compound & space group & theory & remark & result & experimental value \\
\hline
rocksalt MgS & - & rVV10 & - & lattice constant a 5.241 Å & a = 5.2 Å (cubic, 298 K) \\
CdCl2-type FeCl2 & - & rVV10 & - & lattice constant a 3.540 Å; lattice constant c 17.418 Å & a = 3.593, c = 17.6 Å (CdCl2 type, 298 K) \\
Rb2ZrF6 (rubidium zirconium fluoride) & #164 & vdW-DF-cx & - & lattice constant a 6.158 Å; lattice constant c 4.834 Å & a = 6.16, c = 4.82 Å (diffraction) \\
Y3Fe5O12 (yttrium iron oxide) & #230 & RPBE & - & lattice constant a 12.547 Å & a = 12.376 Å \\
LuAg2 & I4/mmm & BLYP & - & lattice constant a 3.766 Å; lattice constant c 9.250 Å & a = 3.628, c = 9.113 Å (MoSi2 type) \\
L12 FeNi3 & #221 & GGA-PBEsol & - & lattice constant a 3.489 Å & a = 3.552 Å (ordered Cu3Au type) \\
GdRh & Pm-3m & B3LYP & - & lattice constant a 3.501 Å & a = 3.442 Å (CsCl type) \\
NiPS3 & #12 & RPBE & it relaxed far from the starting structure & lattice constant a 5.906 Å; lattice constant b 10.224 Å; lattice constant c 8.639 Å; cell angle β 108.05 degrees & a = 5.816, b = 10.074, c = 6.621 Å (monoclinic layered, single crystal, 293 K, single-crystal XRD, on the paper's own axes) \\
CsIO3 & #160 & BEEF-vdW & - & lattice constant a 6.839 Å; lattice constant c 8.616 Å & a = 6.605, c = 8.087 Å (296 K, diffraction) \\
wulfenite (PbMoO4) & #88 & SCAN & - & lattice constant a 5.442 Å; lattice constant c 12.014 Å & a = 5.435, c = 12.11 Å (wulfenite) \\
fluorite CaF2 & - & HSE & - & lattice constant a 5.468 Å & a = 5.45 Å \\
Ag5IO6 & #167 & MS2 & - & lattice constant a 5.852 Å; lattice constant c 32.754 Å & a = 5.937, c = 32.147 Å (diffraction) \\
InSb2Se4Br & C2/m & vdW-DF2 & - & lattice constant a 21.891 Å; lattice constant b 4.218 Å; lattice constant c 12.591 Å; cell angle β 118.41 degrees & a = 20.772, b = 4.002, c = 11.939 Å (293 K, X-ray diffraction, on the paper's own axes) \\
FeOCl & #59 & r²SCAN & - & lattice constant a 3.326 Å; lattice constant b 3.736 Å; lattice constant c 8.153 Å & a = 3.302, b = 3.78, c = 7.917 Å (diffraction, on the paper's own axes) \\
Pd2HfIn & Fm-3m & r²SCAN & - & lattice constant a 6.541 Å & a = 6.53 Å (L2_1 Heusler, polycrystal, powder XRD) \\
NbF5 (niobium fluoride) & #12 & r²SCAN & - & lattice constant a 9.580 Å; lattice constant b 14.422 Å; lattice constant c 5.042 Å; cell angle β 97.56 degrees & a = 9.627, b = 14.456, c = 5.128 Å (293 K, powder XRD, on the paper's own axes) \\
Nd3Ga3Ge2O10S3 & #190 & PBE+D3 & - & lattice constant a 10.082 Å; lattice constant c 7.354 Å & a = 10.016, c = 7.337 Å (hexagonal, single crystal) \\
B2 MgAg & #221 & r2SCAN+D4 & - & lattice constant a 3.292 Å & a = 3.311 Å (B2) \\
Li2ZnGe (lithium zinc germanide) & #216 & r2SCANh & - & lattice constant a 6.089 Å & a = 6.123 Å (cubic, single crystal, 298 K, single-crystal X-ray diffraction) \\
PbBrF & P4/nmm & revPBE+D3 & - & lattice constant a 4.202 Å; lattice constant c 7.596 Å & a = 4.18, c = 7.59 Å \\
α-Cs3Sb2Cl9 & #150 & revPBE & - & lattice constant a 8.187 Å; lattice constant c 9.784 Å & a = 7.633, c = 9.345 Å (diffraction) \\
hcp Ru & - & r2SCAN+D4 & - & lattice constant a 2.699 Å; lattice constant c 4.255 Å & a = 2.706, c = 4.282 Å (hcp) \\
rhombohedral CsGeBr3 & - & vdW-DF-cx & - & lattice constant a 7.802 Å; lattice constant c 9.723 Å & a = 7.905, c = 9.976 Å (powder X-ray diffraction) \\
intermetallic NbRh3 & #221 & BLYP & - & lattice constant a 3.953 Å & a = 3.857 Å (diffraction) \\